DFT results

formula	space group	experimental value	theory	result
CaPtGa2	Cmcm	-	isotropic Eliashberg theory in PBEsol	superconducting critical temperature Tc from the isotropic Eliashberg equations 0.5 K
PaIrPt₂	P4/mmm, no. 123	-	r2SCAN meta-GGA	net magnetization 0.00 Bohr magnetons per atom
Rb₃TeF	Pm-3m, no. 221	-	r2SCAN meta-GGA	E_f -1.91 eV atom⁻¹
Mg₆GaPb₂	P-62m, no. 189	-	r2SCAN meta-GGA	net magnetization 0.00 Bohr magnetons per atom
Cs₂AlH₅	I4mm, no. 107	-	r2SCAN meta-GGA	crystallographic density Dx 2.97 g/cm3; energy relative to competing phases 18 meV atom⁻¹; atomization energy per atom 2.39 eV atom⁻¹
NaPtH₂	P4/mmm, no. 123	-	r2SCAN meta-GGA	E_f -0.34 eV atom⁻¹
orthorhombic calcium dichloride	Pnnm, no. 58	formation enthalpy -795 kJ/mol (hydrophilite, 298 K)	HSE06 hybrid DFT	E_f -2.58 eV atom⁻¹
Rb₂In₄O₇	P-31m, no. 162	-	HSE06 hybrid DFT	theoretical lowest direct bandgap 3.11 eV
half-Heusler ZrNiBi	-	-	PBEsol, quasi-harmonic to first order	PBEsol mean coefficient of linear thermal expansion (CLTE) between 300 and 1000 K 12.7 ppm/K; PBEsol coefficient of linear thermal expansion (CLTE) at room temperature, averaged over the three axes 12.1 ppm/K; Grüneisen γ (PBEsol, 300 K) 2.03
Nd₂BiN	P4/nmm, no. 129	-	PBEsol, fully quasi-harmonic	average linear CTE at room temperature from full quasi-harmonic PBEsol calculations 9.8 ppm/K
beryllium monoxide	Pbam, no. 55	BeO (wurtzite, P63mc): band gap 10.6 eV	HSE06 hybrid DFT	theoretical E_gap 9.35 eV
CaMgRhH₆	F-43m, no. 216	-	r²SCAN with the coupling to phonons	γ (r2SCAN) 10.55 mJ/(mol K²)
Cs₅AgCl₄	P4/mmm, no. 123	-	r2SCAN meta-GGA	E_f -1.77 eV atom⁻¹
lithium aluminium chloride	P-42c, no. 112	-	DFT-LDA	TDDFT absorption depth at 30.4 nm 469.8 nm; TDDFT absorption depth at 58.4 nm 13.4 nm; TDDFT reflectance at 30.4 nm 0.24 %; TDDFT reflectance at 58.4 nm 6.8 %; ratio of the absorption depth at 30.4 nm to that at 58.4 nm 35.2
Chevrel phase LuMo₆S₈	-	-	r2SCAN meta-GGA	solar absorptance of a flat surface 60 %; localised surface plasmon Q factor (−ε1/ε2) for 633 nm light 0.00; spectral reflectance at 633 nm 47 %; daylight transmittance at a film thickness of 10 nm 24 %; polarization-dependent reflectance difference (633 nm) 5 points; ratio of the two largest principal plasma energies (smaller/larger) 0.45
BaPbSn	P-3m1, no. 164	-	r²SCAN+rVV10	crystallographic density Dx 7.07 g/cm3; energy relative to competing phases 10 meV atom⁻¹; atomization energy per atom 3.61 eV atom⁻¹; DOS at the Fermi level 0.02 per eV per atom